First-principles data

With r2SCAN meta-GGA, we obtain for Ca2TiRuO6 (space group P4/mmm) (remark: doubtful) an average volume per atom of 11.6 Å^3/atom.

With WC, we obtain for PtK<sub>2</sub>F<sub>4</sub> (space group I4/mmm) (remark: doubtful) a DOS near E<sub>F</sub> (about ±0.2 eV) of 0.160 states/eV per atom.

With GLLB-SC, we obtain for 2H-WTe<sub>2</sub> ((0001) in-plane biaxial strain of +2.4%) a theoretical lowest direct band-gap energy E<sub>dir</sub> of 1.034 eV.

Calculations on AgAuNiPd (space group Cm) with PW91 yield a DOS near E<sub>F</sub> (about ±0.2 eV) of 0.990 states/eV per atom, a mean Fermi velocity ⟨v<sub>F</sub>⟩ of 2.746 10⁵ m/s, a spin polarization near the Fermi level of -59.57 % and a maximum local spin moment of 0.462 μB.

With MACE-MPA-0 (machine-learned potential), we obtain for GaCuO<sub>2</sub> (space group P3m1) a frequency of the lowest Γ-point optical mode (negative values denote imaginary frequencies) of 57.69 cm-1.

Calculations on Hg6PBi (space group P-6m2) with DFT-LDA (remark: doubtful: it relaxed to a cell whose proportions differ from the given one's by over 8%) yield an average volume per atom of 20.9 Å^3/atom.

Calculations on CdSnS3 (space group R-3) with PBE+D3(BJ) yield an a of 6.565 angstrom, a cell parameter along the c axis of 17.63 angstrom, a theoretical density of 4.955 g/cm3 and a ⟨d<sub>NN</sub>⟩ of 2.535 angstrom.

With GGA-PBEsol, we obtain for WS2 (space group Pnma) a DOS near E<sub>F</sub> (about ±0.4 eV) of 0.542 states/eV per atom and a ΔE relative to P42/mnm of 118.8 meV/atom.

With PBE+D3(BJ), we obtain for TiS<sub>2</sub> (space group P-3m1) a frequency of the lowest Γ-point optical mode (negative values denote imaginary frequencies) of 165.4 cm-1.

With GGA-PBE, we obtain for ZnPbTe<sub>2</sub> (space group R-3m) a theoretical density of 7.474 g/cm3, a ⟨d<sub>NN</sub>⟩ of 3.012 angstrom, an a of 4.327 angstrom, a cell parameter along the c axis of 21.70 angstrom and a mean bond length between the Te site and its 6 nearest neighbours of 3.092 angstrom.

With GGA-PBEsol, we obtain for EuMnCoAs2 (space group I-4m2) (-2.4% uniaxial strain along [110]) an avg. transverse strain ε<sub>T</sub> of 1.097 %.

With DFT-LDA, we obtain for NbTaSe<sub>5</sub> (space group I4mm) a formation energy per atom of -0.15 eV/atom.

With MACE-MPA-0 (machine-learned potential), we obtain for NbTiBa<sub>2</sub>O<sub>6</sub> (space group P4/mmm) an isotropic shear modulus μ (Hill approximation) of 87.56 GPa, a VRH Young's modulus of 221.7 GPa, a C<sub>11</sub> of 285.7 GPa, a C<sub>12</sub> of 96.83 GPa, a C<sub>13</sub> of 98.69 GPa and a C<sub>33</sub> of 263.1 GPa.

With GGA-PBE, we obtain for VNbZnCdO<sub>7</sub> (space group P1) ((001) in-plane biaxial strain of -3%) a strain energy per atom of 11.98 meV/atom and a mean in-plane stress (negative in compression) of -4.412 GPa.

With PET-MAD-S 1.6 (machine-learned potential), we obtain for ScLa<sub>3</sub>C (space group Pm-3m) a bulk modulus of 38 GPa.

Calculations on AuRbSe (space group Cmcm) ((001) in-plane biaxial strain of +1.5%) with GGA-PBEsol (remark: without LO-TO splitting) yield a maximum zone-center phonon frequency (no LO-TO splitting) of 236 cm-1.

Calculations on Al<sub>3</sub>GaN<sub>4</sub> (space group P3m1) (uniaxial strain ∥ [0001]: -1.6%) with GW (G0W0 from PBE) yield a theoretical lowest direct band-gap energy E<sub>dir</sub> of 4.999 eV. Experimentally, Al0.75Ga0.25N (alloy, wurtzite, P63mc) has a band gap of 5.25 eV (film, 300 K, deep-UV photoluminescence).

Calculations on wurtzite AlN (space group P6<sub>3</sub>mc) with AM05 yield a C<sub>13</sub> of 107.7 GPa, a C<sub>33</sub> of 353.4 GPa and a C<sub>44</sub> of 112.0 GPa. In the lab, it shows a C13 of 98.9 GPa (single crystal, ultrasonic pulse-echo), a C33 of 395 GPa (wurtzite) and a C44 of 120 GPa (wurtzite, 300 K).

Calculations on NiAs<sub>2</sub> (space group C2/c) (uniaxial strain ∥ [001]: +1%) with GGA-PBEsol (remark: without LO-TO splitting) yield a maximum zone-center phonon frequency (no LO-TO splitting) of 317 cm-1.

With DFT-LDA, we obtain for AlSb (space group F-43m) (uniaxial strain ∥ [111]: -2%) an average volume per atom of 28.1 Å^3/atom. When unstrained AlSb (F-43m) is measured, the volume is 28.86 Å³/atom (diffraction).

Calculations on HfNi5 (space group F-43m) with SevenNet-0 (machine-learned potential) yield an average volume per atom of 12.3 Å^3/atom.

With PBE+D3(BJ), we obtain for W<sub>4</sub>SSe<sub>7</sub> (space group P3m1) (uniaxial strain ∥ [11-20]: -1%) (remark: doubtful) a conduction-band effective mass of 0.49 m_e.

Calculations on NbKS<sub>3</sub> (space group R3m) (uniaxial [0001] strain of +1.5%, laterally clamped) with GGA-PBE yield a theoretical lowest direct band-gap energy E<sub>dir</sub> of 1.330 eV.

Calculations on ZrN (space group P63/mmc) (on the lattice of NbN) with GGA-PBEsol (remark: without LO-TO splitting) yield a maximum zone-center phonon frequency (no LO-TO splitting) of 699 cm-1.